CsCl-type FeSi, at p = 3 GPa | DFT-PBEsol (remark: without LO-TO splitting) | highest Γ-point phonon frequency: 341 cm-1; vs experiment: FeSi (cubic B20, P213) at ambient pressure: highest zone-centre phonon 454 cm⁻¹ (single crystal, 4 K, far-infrared reflectivity)
trigonal W3TiV2C6 in P3m1, #156 | optPBE-vdW | density of electronic states g(E) within roughly 0.4 eV on either side of the Fermi level: 0.520 states/eV per atom
cubic Ra2LuBiO6 in Fm-3m, #225 | PET-MAD-S 1.6 (machine-learned potential) | V/N: 16.2 Å^3/atom
tetragonal Pb2F2ClBr in P4mm, #99 | DFT-PBEsol | frequency of the lowest Γ-point optical mode (negative values denote imaginary frequencies): 40.70 cm-1 | mean clamped-ion dielectric constant: 5.141 | static refractive index n(0) averaged over directions: 2.267
cubic Cd6ZrO8 in Fm-3m, #225 | vdW-DF2 | Hill shear modulus: 35.69 GPa | modulus of elasticity (Hill average): 95.48 GPa | c11: 136.6 GPa | c12: 78.83 GPa | c44: 41.11 GPa | ν_VRH: 0.338
monoclinic Ta3NbAs4 in C2, #5 | mBEEF (remark: doubtful: it includes the strain energy of another functional's geometry) | mixing energy relative to NbAs and TaAs in the I41md structure: -1.514 meV/atom
B1 NaBr | DFT (LDA) | V/N: 24.3 Å^3/atom; vs experiment: volume 26.64 Å³/atom (diffraction)
triclinic Zn2Hg4Se3S3 in P1, #1 | DFT-PBEsol | Hill shear modulus: 18.91 GPa | modulus of elasticity (Hill average): 51.34 GPa | ν_VRH: 0.357 | polycrystalline longitudinal elastic wave velocity v_l: 3.464 km/s | transverse wave speed c_T in a polycrystalline solid: 1.631 km/s | Debye temperature derived from elastic moduli: 187.8 K